Crystal & Symmetry & System & Method & Remark & Result & experiment \\
\hline
BaFe2C2 & I4/mmm & - & PBEsol & - & N(E) within ~0.2 eV of EF 0.658 states/eV per atom & - \\
beryllia & F-43m & at 2 GPa & B3PW91 & - & calculated Eg (direct) 9.887 eV & BeO (wurtzite, P63mc) at ambient pressure: band gap = 10.6 eV \\
CsSnTe2S & P1 & - & PBEsol & - & crystal density 4.818 g/cc; avg. NN distance rNN 2.739 angstrom; lattice constant a 7.630 angstrom; b-axis lattice constant 7.754 angstrom; c 7.874 angstrom; average distance between each S atom and its closest neighbour 2.435 angstrom & - \\
Ba2PtZnSb2 & Amm2 & - & r2SCAN & - & cell volume per atom 31 Å³/atom & - \\
B2 PdAl & Pm-3m & - & r2SCAN & - & ΔEf -0.9 eV atom⁻¹ & PdAl (phase not stated): formation enthalpy = -180 kJ/mol \\
La2YTi & Pmmm & - & HSE06 & - & calculated band gap 0.0 eV & - \\
Al3PAsSb & C2221 & at 3 GPa & DD-RSH-CAM & - & calculated Eg (direct) 1.777 eV & - \\
Fe2NiPd & Cmmm & - & r2SCAN & - & net magnetization 1.8 μ_B/atom & - \\
C3BrN & P2_1/m & - & rVV10 & doubtful: it relaxed to a cell whose proportions differ from the given one's by over 8% & calculated band gap 3.2 eV & - \\
BeZnTe2 & P3m1 & -2.25% biaxial strain in the (0001) plane & HSE06 & - & calculated band gap 2.3 eV & - \\
Ti4InGeN2 & P-6m2 & - & r2SCAN+D3(BJ)-ATM & - & cell volume per atom 13 Å³/atom & - \\
Sr3Zn3BiAs2H3 & R3 & - & DD-r2SCANH & - & calculated band gap 1.9 eV & - \\
Zr3InN & Pm-3m & - & PET-OMat-S (machine-learned potential) & - & compression modulus 135 GPa & - \\
ZrNbW2N2 & Amm2 & - & HSE06 & - & calculated band gap 0.0 eV & - \\
AuAlS2 & I-42d & - & DD-r2SCANH & - & calculated Eg (direct) 2.188 eV & - \\
CdPb3Sn2S6 & Pm & - & HSE06 & - & cell volume per atom 26 Å³/atom & - \\